Task: estimate the r2SCAN result for KAgZn3O4 [Cm] (+2.4% biaxial strain in the (010) plane).
Answer: wavenumber of the lowest-lying optical phonon at the Brillouin zone centre (negative if imaginary) -44.99 1/cm

Task: estimate the HSE06 result for InGa4Al3N8 [R3m].
Answer: calculated E_g (direct) 2.305 eV and hole effective mass m_h* harmonically averaged over directions 0.697 m_e

Q: What does MS1 give for KO2Cl [Cmcm]?
A: The calculated E_g (direct) is 3.656 eV.

Task: estimate the rMS-RPBEl result for tetragonal perovskite TiPbO3.
Answer: atomic volume 14.0 Å3/atom
Measurements on TiPbO3 (P4mm) find a volume of 12.67 Å³/atom (158 K, diffraction).

Q: What does MACE-MPA-0 (machine-learned potential) give for ordered Ba0.5Sr0.5ZrO3 [Imm2] (on the lattice of BaSrPb2O6)?
A: The wavenumber of the lowest-lying optical phonon at the Brillouin zone centre (negative if imaginary) is -49.38 1/cm.

Task: estimate the PBEsol result for ordered Ga0.25Al0.75As0.75P0.25 [R3m].
Answer: atomic volume 22.2 Å3/atom

Q: What does PBEsol give for YNi2GeP [I4mm] (on the lattice of YRu2GeP)?
A: The density of states within about 0.2 eV of the Fermi energy is 0.465 states/eV per atom, the isotropically averaged Drude plasma energy is 4.720 eV, the ω_p (basal plane) is 4.155 eV, the intraband plasma frequency ω_p (E ∥ c) is 5.683 eV, the direction-averaged ρλ is 12.73 10⁻¹⁶ Ω m² and the in-plane ρ_0 × λ (⊥ c) is 15.14 10⁻¹⁶ Ω m².

Q: What does MS-B86bl give for InNiAuPd [Pmmm]?
A: The atomic volume is 15.4 Å3/atom.

Q: What does PET-OMat-S (machine-learned potential) give for AlGa2BSb4 [P-42m]?
A: The wavenumber of the lowest-lying optical phonon at the Brillouin zone centre (negative if imaginary) is 54.17 1/cm.

Task: estimate the MACE-MPA-0 (machine-learned potential) result for Mo4W3Ta2 [P-3m1].
Answer: stiffness matrix element C44 153.8 GPa, Voigt-Reuss-Hill Poisson ratio ν_VRH 0.332, speed of sound (longitudinal, polycrystalline) 5.855 km s⁻¹, polycrystalline transverse sound velocity 2.934 km s⁻¹ and elastic Debye temperature θ_D 386.4 K

Task: estimate the r2SCAN result for Zn2Cu2MgSr [P-3m1].
Answer: wavenumber of the lowest-lying optical phonon at the Brillouin zone centre (negative if imaginary) 83.29 1/cm

Task: estimate the LAK result for ordered Cs0.5Rb0.5SrBi [P4mm].
Answer: hole effective mass m_h* harmonically averaged over directions 0.878 m_e

Q: What does OFR2 give for ordered AlP0.75As0.25 [R3m]?
A: The E_f is -0.63 eV atom⁻¹.

Q: What does SevenNet-0+D3(BJ) (machine-learned potential) give for Li6PO5I [F-43m]?
A: The speed of sound (longitudinal, polycrystalline) is 5.760 km s⁻¹, the polycrystalline transverse sound velocity is 3.162 km s⁻¹ and the elastic Debye temperature θ_D is 466.3 K.

Q: What does LDA give for Laves phase Bi2Rb?
A: The atomic volume is 35.3 Å3/atom.

Task: estimate the evGW0@r2SCAN result for ilmenite-type LiAsO3.
Answer: calculated VBM–CBM gap 6.99 eV

Task: estimate the PBEsol result for Ge5Si3 [Cm] (+2% biaxial strain in the (010) plane).
Answer: calculated E_g (direct) 0.435 eV

Q: What does PBEsol give for ordered In0.5Ga0.5BN2 [Amm2]?
A: The K_0 is 232 GPa.

Task: estimate the rMS-RPBEl result for Al3AuRu2 [P4/mmm] (remark: doubtful: it includes the strain energy of another functional's geometry).
Answer: E_f -0.71 eV atom⁻¹

Task: estimate the PBEsol result for LuSrSb [I4/mmm].
Answer: E_f -0.81 eV atom⁻¹

Q: What does r2SCAN give for Li2BrClF8 [P-4]?
A: The E_f is -1.57 eV atom⁻¹.

Q: What does r2SCAN give for SrAl [Pm-3m]?
A: The isotropically averaged Drude plasma energy is 5.477 eV and the direction-averaged ρλ is 13.61 10⁻¹⁶ Ω m².

Q: What does HSEsol+SOC give for ScHfSb [P4/nmm]?
A: The density of states within about 0.2 eV of the Fermi energy is 0.620 states/eV per atom.

Q: What does EAM (force field) give for Cu3Ta [Pm-3m]?
A: The G_Hill is 59.44 GPa, the Hill-averaged Young's modulus is 160.4 GPa, the stiffness matrix element C11 is 218.8 GPa, the stiffness matrix element C12 is 157.2 GPa, the stiffness matrix element C44 is 92.10 GPa and the Voigt-Reuss-Hill Poisson ratio ν_VRH is 0.350.

Task: estimate the HSE06 result for Ta2CrCo [Fm-3m].
Answer: stiffness matrix element C44 92.54 GPa, highest spin moment of any atom 1.747 μB, Voigt-Reuss-Hill Poisson ratio ν_VRH 0.303, speed of sound (longitudinal, polycrystalline) 5.118 km s⁻¹, polycrystalline transverse sound velocity 2.721 km s⁻¹ and elastic Debye temperature θ_D 370.2 K

Q: What does LDA give for ordered Cs0.25K0.75H [I4/mmm] (+1.6% biaxial strain in the (001) plane)?
A: The strain energy E_s is 1.257 meV per atom and the avg. in-plane stress (+ = tension) is 0.573 GPa.

Q: What does MACE-MPA-0 (machine-learned potential) give for Mg4SrLa [F-43m]?
A: The atomic volume is 29.8 Å3/atom.

Q: What does r2SCAN give for Sr2Zn2OSe2F2 [I4/mmm]?
A: The E_f is -2.39 eV atom⁻¹.

Q: What does HSE06 give for YAgAl [P-62m] (on the lattice of YCuAl)?
A: The calculated VBM–CBM gap is 0.00 eV.

Q: What does r2SCAN give for rocksalt TiN (-1.2% biaxial strain in the (111) plane)?
A: The electron-phonon resistivity at 300 K is 15.2 μΩ cm.
Experiment gives unstrained TiN (Fm-3m) a resistivity of 21.7 μΩ cm (bulk).

Q: What does PBEsol give for CaPtSi2 [P63/mmc]?
A: The stiffness matrix element C44 is 61.94 GPa, the Voigt-Reuss-Hill Poisson ratio ν_VRH is 0.306, the speed of sound (longitudinal, polycrystalline) is 4.303 km s⁻¹, the polycrystalline transverse sound velocity is 2.276 km s⁻¹ and the elastic Debye temperature θ_D is 289.9 K.

Task: estimate the r2SCAN result for Au4La [I4/mmm].
Answer: density of states within about 0.2 eV of the Fermi energy 0.319 states/eV per atom, G_Hill 17.57 GPa, Hill-averaged Young's modulus 49.92 GPa, stiffness matrix element C11 147.1 GPa, stiffness matrix element C12 99.09 GPa and stiffness matrix element C13 79.04 GPa